First-principles data

Q: What does DFT-LDA give for BaZn2GeSi (I4mm)?
A: The average DOS within approximately ±0.2 eV of the Fermi level is 0.202 states/eV per atom.

Task: estimate the HSE06 hybrid DFT result for Ba2AuO2F (R-3m).
Answer: calculated band gap 3.6 eV

Task: estimate the r2SCAN meta-GGA result for tetrataenite (NiFe).
Answer: V/N 11 Å^3/atom
When it is measured, the volume is 11.49 Å³/atom (diffraction).

Task: estimate the HLE17 result for Cs2MoF5 (P4/mmm) ((001) in-plane biaxial strain of -0.75%) (remark: not the ground state).
Answer: largest atomic spin magnetic moment 2.662 μ_B